VTe4 (P4/mcc) | Boltzmann equation in r2SCAN+rVV10 (remark: without scattering by spins) | lowest directional κL at 300 K (r2SCAN, phonon BTE) 3.63 W/m-K | directionally averaged lattice thermal conductivity κL at 300 K from the r2SCAN phonon BTE 4.92 W/m-K
Rb4Zn6Ga4SnBi12 (#217), non-spin-polarized | DFT (r2SCAN) | D_calc 7.15 g/cm3 | atomization energy per atom 2.17 eV atom⁻¹
Sc3O2S2 (#166), spin-orbit: if heavy | anisotropic Eliashberg theory in r2SCAN | anisotropic Eliashberg Tc with the r2SCAN functional (incl. SOC correction, if any) 25.9 K
TiB2O5 (P21/c) | hybrid DFT (HSE06) | calculated direct gap Eg^dir 3.82 eV
CaZn2OS2 (#156) | DFT (r2SCAN) | average volume per atom 18.1 Å³ per atom
YBiZrO4Cl2 (I4mm) | r2SCAN+rVV10 | net magnetization 0.00 μB per atom
Ca3NdO4 (Pm-3m) | DFT (r2SCAN) | width of the transparency window above the lowest plasmon 3.12 eV | bandwidth of hyperbolic dispersion 0.00 eV | CIE 1976 a,b chroma 102 | L* value 66 | a* value 25 | colour coordinate b* 99
ordered LiIn0.5Al0.5 (#166) | DFT (r2SCAN) | intermediate principal plasma energy normalized to the largest 1 | integrated solar absorptance A_sol of an optically flat surface 42 % | visible light transmittance of a film 10 nm thick 10 % | −ε′/ε″ (250 nm) 2.39 | reflectivity at 250 nm 77 % | reflectance difference between polarizations at 250 nm 0 points
CdSbP (P4122) | hybrid DFT (HSE06) | calculated direct gap Eg^dir 0.78 eV
Sb2O(SO4)2 (#5) | DFT-PBEsol | average volume per atom 14.1 Å³ per atom; vs measured: Sb2O(SO4)2 (P41212): volume 14.23 Å³/atom (diffraction)
BePd2S3 (#119), temperature: 300 | DFT (r2SCAN) | lattice thermal conductivity along the most conductive direction at 300 K (BTE, r2SCAN) 49.83 W/m-K | mean κ_lat at 300 K with no phonon–isotope scattering (r2SCAN phonon BTE) 43.71 W/m-K | τ_4ph⁻¹/τ_tot⁻¹ for heat-carrying modes (r2SCAN-BTE, T = 300 K) 8.0 % | MFP below which phonons contribute 50% of κ_lat at 300 K (r²SCAN, BTE) 159.7 nm | lattice thermal conductivity κa at 300 K from r2SCAN BTE calculations 49.83 W/m-K | κph(300 K) parallel to b from the Peierls–Boltzmann equation at the r²SCAN level 49.83 W/m-K
TiTa3W9Ru2 (I4mm) | Meep, on r2SCAN | wire-grid polarisation extinction ratio for 248 nm light 37.7 dB | pass-axis transmittance of the wire grid at 248 nm 45 %
TiV2B4(141) slab (#71) | DFT (r2SCAN) | work function φ 4.08 eV
KSbS2 (#15), wavelength: 355, thickness: 2000, diameter: 80, bias: 5, gap: HSE06, bands: semilocal | HSE06, with r2SCAN's spin-orbit correction | calculated absorber energy bandgap (Eg) in the photodiode 2.12 eV
LiAu2Sn (Fm-3m), (210) surface | DFT (r2SCAN) | specific surface energy 0.63 J/m²
Sc2PbN (#194) | DFT-PBEsol | D_calc 7.57 g/cm3 | energy above the convex hull of competing phases -7 meV atom⁻¹ | total density of states (TDOS) at EF 0.31 per eV per atom
HoCo2B2 (#139) | DFT (r2SCAN) | average volume per atom 11.5 Å³ per atom
PbCuOSe (#129), wavelength: 555, thickness: 200 | PBEsol, from the optical spectrum | Drude plasma frequency 3.09 eV
BaLaThTe3 (#156) | DFT (r2SCAN) | D_calc 6.88 g/cm3 | energy above the convex hull of competing phases 58 meV atom⁻¹ | atomization energy per atom 4.80 eV atom⁻¹ | total density of states (TDOS) at EF 0.68 per eV per atom
KBeSb(0001) slab (#194) | DFT (r2SCAN) | ionization potential 0.94 eV
ordered Ba0.5Sr0.5ThV2O6 (#6) | r2SCAN+U | largest local moment 1.49 μB | μ0M 0.00 T | FM stabilisation energy against the most favourable competing order -15 meV per magnetic atom
Sr2YN2 (P-3m1), spin-orbit: if heavy | DFT (r2SCAN) | line resistivity at 8 nm linewidth and 300 K (square cross-section, r2SCAN with any spin-orbit coupling correction) 25.8 μΩ cm
Al11O15N (P1), (001) surface | DFT (r2SCAN) | specific surface energy 1.61 J/m²
K2YO2 (P-3m1) | DFT (r2SCAN) | D_calc 3.01 g/cm3 | energy above the convex hull of competing phases 118 meV atom⁻¹ | atomization energy per atom 4.59 eV atom⁻¹ | total density of states (TDOS) at EF 0.12 per eV per atom
Mg3B5C (#187), spin-orbit: if heavy | DFT (r2SCAN) | line resistivity at 8 nm linewidth and 300 K (square cross-section, r2SCAN with any spin-orbit coupling correction) 15.5 μΩ cm
YTa2NbO6 (#63) | DFT (r2SCAN) | rigidity modulus 115 GPa | modulus of elasticity 284 GPa
Mg8Ni3Mn2O13 (#2) | r2SCAN+U | rigidity modulus 115 GPa | modulus of elasticity 283 GPa
La3GaO6 (#36) | DFT (r2SCAN) | lattice thermal conductivity along the most conductive direction at 300 K (BTE, r2SCAN) 4.19 W/m-K
Zr4AlC3 (#194) | r2SCAN+rVV10 | E_f -0.91 eV atom⁻¹
CaPb5 (#65) | DFT (r2SCAN) | D_calc 9.80 g/cm3 | energy above the convex hull of competing phases 29 meV atom⁻¹ | atomization energy per atom 2.94 eV atom⁻¹ | total density of states (TDOS) at EF 0.38 per eV per atom
Y2Sc4Si6O21 (C2/m) | DFT (r2SCAN) | K0 163 GPa
PtSeS (#160) | r2SCAN+D4 | K0 44 GPa